Computed values

* Li7SbO6 (R3): HSE06@PBE computed Eg 5.52 eV
* Ca4Ni3F14 (P-62m): PBE+U length of lattice vector a 6.610 Å, c-axis lattice parameter 6.894 Å
* rutile-type calcium bromide, +2% uniaxial deformation along [110], cell otherwise fixed: PBE electron effective mass 0.47 m0
* osmium disulfide (Pa-3), in the FeS2 lattice: HSE06 computed Eg 0.77 eV; vs lab value: unstrained OsS2 (Pa-3): optical gap = 2.0 eV (298 K)
* PbGeSiN4 (Pm): LDA electron effective mass 0.25 m0
* indium monosulfide, 2D form: PBEsol average in-plane Young's modulus of the sheet 27.76 N/m
* GeSb2Se4, 2D form, biaxial strain ε∥ = -1.6%: rev-vdW-DF2 avg. NN distance rNN 2.770 Å, vertical height h between the lowest and highest atoms 10.71 Å, minimum distance from Se to its nearest neighbors 2.620 Å, maximum first-shell Se–neighbour separation r_max 2.987 Å
* Mo3Co3Ge2Si (P-6): PBE computed Eg 0.00 eV
* B2 NiAl (Pm-3m): PBE (remark: without LO-TO splitting) top zone-centre optical mode 290 1/cm
* δ-Al3Ni2 (P-3m1): PBEsol (remark: doubtful: it includes the strain energy of another functional's geometry) formation energy -0.62 eV per atom; vs lab value: formation enthalpy = -283 kJ/mol, or -0.586 eV/atom (δ, 298 K)
* Mg3S2Se (P3m1): PET-OMAD-S (machine-learned potential) lowest q = 0 optical phonon frequency ν_opt (minus sign if imaginary) 47.38 1/cm
* BaSr2V2O8 (R-3m): PBE+U atomic volume 15.2 Å3/atom
* Mo2Ir (Fm-3m), in the Mo2Co lattice: LDA DOS near EF (about ±0.2 eV) 0.745 states/eV per atom, mean Fermi velocity ⟨vF⟩ 4.928 10⁵ m/s
* PbRuO3 (Pm-3m), external pressure of 2.5 GPa: RPBE total density of states (TDOS) at EF 0.468 states/eV per atom, spin polarization near the Fermi level -11.51 %, maximum site-projected spin moment 1.179 μB
* SnBiSbTe4, 2D form: HSE06@PBE computed lowest direct bandgap 1.097 eV
* 2H-WSSe: HSE06+D3(BJ) computed Eg 1.29 eV; vs lab value: WSSe (P3m1): optical gap = 1.89 eV (film, 1 layer, 4 K, reflectance contrast and photoluminescence)
* 3R-tungsten disulfide, biaxial ε∥ = -0.75%, (0001) plane: PET-OMat-S+D3(BJ) (machine-learned potential) energy difference ΔE with respect to the unstrained lattice 1.847 meV per atom, mean in-plane normal stress in the tension-positive convention -2.188 GPa
* W2MoS9 (Cmmm): PBEsol ρ_calc 3.817 g/cm^3, avg. NN distance rNN 2.320 Å, length of lattice vector a 9.032 Å, lattice parameter b 15.63 Å, c-axis lattice parameter 4.635 Å, mean S-site bond distance (CN = 2) 2.324 Å
* CoNiSi4 (P4/mmm), +0.75% [001] uniaxial strain: PET-MAD-S 1.6 (machine-learned potential) atomic volume 12.7 Å3/atom
* CuIn2PS2 (I-4m2): PET-MAD-S 1.6 (machine-learned potential) formation energy -0.55 eV per atom
* ZnHgSeTe (Pmm2), +4.5% biaxial strain parallel to (001), zero out-of-plane strain: LDA computed Eg 0.00 eV
* Y2Sc4AlN7 (R3m): PBE formation energy -1.67 eV per atom
* YMnC (P4/nmm): PET-OMat-S (machine-learned potential) Hill-averaged shear modulus GH 54.48 GPa, polycrystalline Young's modulus (Hill) 138.8 GPa, elastic stiffness coefficient c11 227.3 GPa, elastic stiffness coefficient c12 103.6 GPa, elastic stiffness coefficient c13 51.65 GPa, elastic stiffness coefficient c33 121.7 GPa
* CdZnGa4O8 (C2/m): PBE+D3(BJ) electron effective mass 0.18 m0